Computed values

Fe1 Mo1 O7 V1 (Cc) / r2SCAN+U / volume per atom 19.1 Å³/atom; vs observed: Fe1 Mo1 O7 V1 (P-1): volume = 14.30 Å³/atom (153 K, diffraction)
B4 K1 Pt4 (I4/m) / r²SCAN / ΔE_f -0.26 eV atom⁻¹
Cr1 O6 Sr2 V1 (Fm-3m) / r2SCAN+U / max. atomic moment 2.26 μB / magnetization 0.00 T / min(E_non-FM) − E_FM -56.1 meV per magnetic atom
Li2 Ni3 O8 V1 (R3m) / r²SCAN / net spin moment 0.21 μ_B/atom
B2 Co3 Mn3 (Pmmm) / r²SCAN / theoretical density 7.46 g/cc / cohesive energy E_c 4.81 eV atom⁻¹ / electronic DOS g(E_F) 0.37 per eV per atom
Chevrel-phase LiMo6Se8 / PBEsol / ΔE_f -0.63 eV atom⁻¹
CoPd3 (Pnma) / r²SCAN / ΔE_f 0.02 eV atom⁻¹
Na1 O6 Sc1 Ti2 (P21/m) / HSE06 / theoretical minimum direct band gap 3.98 eV
Rb2Si2O5 (P21/c) / r2SCAN+rVV10 / theoretical density 3.34 g/cc / E_hull (compound itself excluded from the hull) 18 meV/atom / cohesive energy E_c 5.59 eV atom⁻¹; vs observed: Rb2Si2O5 (amorphous): density = 3.275 g/cm³
Cl6 Li2 Zr1 (R-3) / HSE06 / theoretical minimum direct band gap 4.93 eV
Al1 B2 Mg2 (R-3m) / r²SCAN / net spin moment 0.00 μ_B/atom
Cs3 Fe2 Mn1 O6 (I-42d) / r2SCAN+U / max. atomic moment 3.69 μB / magnetization 0.00 T / min(E_non-FM) − E_FM -207 meV per magnetic atom
Al1 P1 (Cmc21) / HSEsol / net spin moment 0.00 μ_B/atom
Nb1 Te2 (P-3m1) / r2SCAN+D4 / net spin moment 0.02 μ_B/atom
Al1 Fe3 O6 (Pna21) / r²SCAN / max. atomic moment 3.80 μB / magnetization 0.57 T / min(E_non-FM) − E_FM -266 meV per magnetic atom
KBe2H5 (C2), no spin / r²SCAN / theoretical density 1.15 g/cc / cohesive energy E_c 2.75 eV atom⁻¹
B2 Ru2 Sc1 (I4/mmm) / r²SCAN / ΔE_f -0.48 eV atom⁻¹
F6 K2 Sn1 (P-3m1) / r²SCAN / net spin moment 0.00 μ_B/atom
Co1 Fe2 Ni1 O12 Sr4 (R3m) / r²SCAN / ΔE_f -2.09 eV atom⁻¹
N6 Ti3 W2 (I-4m2) / r²SCAN / ΔE_f -1.15 eV atom⁻¹
Li2LuYO4 (P-1) / HSE06 / theoretical E_gap 5.68 eV
half-Heusler LiMgAs / r²SCAN / shear elastic modulus 41 GPa / modulus of elasticity in tension 97 GPa
Cs1 K1 O3 Te1 (P63) / PBE / net spin moment 0.00 μ_B/atom
Al1 Au4 (P213) / PBE / volume per atom 17.4 Å³/atom; vs observed: volume = 16.59 Å³/atom (diffraction)